Calculated properties

## delta′-Ti2N (I41/amd)
HSE06 hybrid DFT results
ΔE$_{f}$: -1.4 eV/atom
experiment: Ti2N (P42/mnm): formation enthalpy -397.4 kJ/mol, or -1.373 eV/atom (handbook value quoted as experimental)

## CsTlSe (#129)
MS-B86bl results
ΔE$_{f}$: -0.7 eV/atom

## MoAu$_{3}$ (#194)
PBEsol+SOC results
remark: doubtful: it includes the strain energy of another functional's geometry
ΔE$_{f}$: 0.3 eV/atom

## La2CoCuC (P4/mmm)
HSE06 hybrid DFT results
ΔE$_{f}$: -0.1 eV/atom

## Ta$_{2}$Mo$_{3}$ (#139)
SevenNet-0 (machine-learned potential) results
ΔE$_{f}$: -0.2 eV/atom

## Y2AuAg3 (P4mm)
HSE06 hybrid DFT results
remark: doubtful: it includes the strain energy of another functional's geometry
ΔE$_{f}$: -0.5 eV/atom

## SnPb$_{2}$O$_{4}$ (#1)
rVV10 results
ΔE$_{f}$: -1.3 eV/atom

## ScSbS$_{2}$F$_{2}$ (#31)
HSE06+D3(BJ) results
ΔE$_{f}$: -2.2 eV/atom

## Nb2W2TiC5 (P3m1)
HSE06 hybrid DFT results
remark: doubtful: it includes the strain energy of another functional's geometry
ΔE$_{f}$: -0.2 eV/atom

## HfPt$_{2}$S$_{3}$Se$_{3}$ (#156)
HSE06+D3(BJ) results
ΔE$_{f}$: -0.8 eV/atom

## BeS (#194)
MACE-MPA-0+D3(BJ) (machine-learned potential) results
ΔE$_{f}$: -0.7 eV/atom
experiment: BeS (F-43m): formation enthalpy -56.1 kcal/mol (298 K)

## K2SCl4 (I4/mmm)
r2SCAN meta-GGA results
ΔE$_{f}$: -1.3 eV/atom